Calculated properties

compound & symmetry & system & method & remark & result & measured \\
\hline
ordered SnTe$_{1.5}$S$_{0.5}$ & Cm, #8 & under biaxial strain of +1.5% in the (010) plane & rev-vdW-DF2 & - & volume 30 Å^3/atom & - \\
Pb$_3$C$_2$Ge & P3m1, #156 & pressurized to 1 GPa & LDA & - & relative volume change -1.841 % & - \\
H2CdO2 & - & sheet, -1% biaxial strain in its plane & PBEsol+SOC & - & valence band maximum below the vacuum level 4.2 eV & - \\
Mg$_6$CdO$_7$ & R$\bar{3}$m, #166 & - & MACE-MPA-0 (machine-learned potential) & - & softest optical mode frequency at q = 0 (negative if unstable) 73.35 cm-1 & - \\
ordered Pb$_2$CdSe$_2$Te$_{0.5}$S$_{0.5}$ & Amm2, #38 & - & LDA & doubtful & density of states N(E) averaged over approximately E$_F$ ± 0.4 eV 0.074 states/eV per atom & - \\
niobium arsenide (NbAs) & P6$_3$/mmc, #194 & - & PBE & without LO-TO splitting & ω$_{max}$(Γ) 248 cm-1 & NbAs (body-centred tetragonal, non-centrosymmetric (C4v), I41md): highest zone-centre phonon 275 cm⁻¹ (single crystal, 300 K, Raman spectroscopy) \\
ZrMoC$_2$ & P4/mmm, #123 & - & PET-MAD-S 1.6 (machine-learned potential) & - & E$_{form}$ -0.4 eV atom⁻¹ & - \\
Ge2InGaTe5 & P3m1 & +2.25% biaxial strain in the (0001) plane & rev-vdW-DF2 & - & a-axis lattice constant 4.289 Å; unit-cell edge length c 16.24 Å; D$_{calc}$ 6.212 g/cm3; mean nearest-neighbour distance 2.913 Å; minimum first-shell coordination distance d$_{min}$ of Ga 2.793 Å; distance from Ga to its farthest first-shell neighbor 2.793 Å & - \\